MoTaB<sub>2</sub> (Amm2) by optB88-vdW => computed electronic band gap 0.00 eV
ZrSe2 (R-3m), +1.5% biaxial strain in the (0001) plane, other dimensions held by rev-vdW-DF2 => computed electronic band gap 0.33 eV [measured: unstrained ZrSe2 (1T, P-3m1): band gap 1.2 eV]
carbon diselenide (CSe<sub>2</sub>) (Cmce), 3 GPa by HSE06+D3 => computed electronic band gap 2.21 eV
NaF3 (R-3m) by HSE06 => computed electronic band gap 4.53 eV
AgGaCl3Br (P1), -1% uniaxial strain along [100] by HSE06 => computed electronic band gap 4.65 eV
CsLuS2 (R-3m) by r2SCAN => computed electronic band gap 2.43 eV
Ga<sub>2</sub>CoSe<sub>4</sub> (I-42m), (001) biaxial strain, ε = -1.5% by HSE06 => computed electronic band gap 2.34 eV
CaMg3Si2 (Pn-3m) by r²SCANh => computed electronic band gap 0.88 eV
Ca<sub>4</sub>SeSF<sub>4</sub> (Cmmm) by HSE06 => computed electronic band gap 4.03 eV
VNbN<sub>2</sub> (P3m1) by HSE06 => computed electronic band gap 0.00 eV
Tl<sub>5</sub>Br<sub>3</sub>I<sub>2</sub> (C2/m) by sX-LDA => computed electronic band gap 2.30 eV
In<sub>4</sub>P<sub>3</sub>Sb (Amm2) by HSE06 => computed electronic band gap 0.32 eV
zinc-blende gallium mononitride (F-43m), 8 GPa by HSEsol => computed electronic band gap 3.42 eV [measured: GaN (cubic, F-43m) at ambient pressure: band gap 3.3 eV]
Mo<sub>7</sub>Nb (Cmmm) by HSE06 => computed electronic band gap 0.00 eV
Tl<sub>2</sub>MgSe<sub>4</sub> (P-42m) by HISS => computed electronic band gap 1.31 eV
Sn<sub>2</sub>CuNiCo (P3m1), in the unit cell of CoNiCuAl<sub>2</sub> by HSE06 => computed electronic band gap 0.00 eV
Ni<sub>4</sub>CoMn (Pmm2), 20 GPa by LDA => computed electronic band gap 0.00 eV
SnK<sub>2</sub>Se<sub>3</sub> (P-1), -1.5% equibiaxial strain in (001), other strain components zero by RS-DDH => computed electronic band gap 3.21 eV
AlTa<sub>3</sub>C<sub>2</sub> MAX phase by HSE06 => computed electronic band gap 0.00 eV
AlRh<sub>3</sub>Sr<sub>2</sub> (R-3m) by r2SCAN => computed electronic band gap 0.00 eV
CrB-type scandium monosilicide (Cmcm), -2% axial strain in the [010] direction by HSE06 => computed electronic band gap 0.00 eV [measured: unstrained ScSi (Cmcm): band gap 0 eV (metallic, no gap)]
LaAg<sub>2</sub>As<sub>2</sub> (P-3m1), in the unit cell of Mg<sub>2</sub>LaAs<sub>2</sub> by HSE12 => computed electronic band gap 0.00 eV
Ti2TaMo3 (Cmmm), +2% uniaxial strain along [100] by r2SCAN => computed electronic band gap 0.00 eV
Al<sub>7</sub>Nb (Fm-3m) by rSCAN => computed electronic band gap 0.00 eV
In3Ga2AsSb4 (Imm2) by HSE06 => computed electronic band gap 0.22 eV
Ge5Si3 (R3m), +2.4% uniaxial strain along [11-20], other dimensions held by HSEsol => computed electronic band gap 0.83 eV
CaLa2SiN (P4/mmm) by PBEsol => computed electronic band gap 0.00 eV
Au<sub>2</sub>TiHf (P4mm) by r²SCAN+SOC => computed electronic band gap 0.00 eV
PtCaSe<sub>6</sub> (P-1) by HSEsol => computed electronic band gap 0.86 eV
Cs<sub>4</sub>SSe (P4/mmm) by DD-RSH-CAM => computed electronic band gap 3.75 eV
Zn<sub>3</sub>Se<sub>2</sub>Te (C222) by LC-ωPBE => computed electronic band gap 6.50 eV
NbPt2S2Se4 (P3m1) by HSE06 => computed electronic band gap 0.00 eV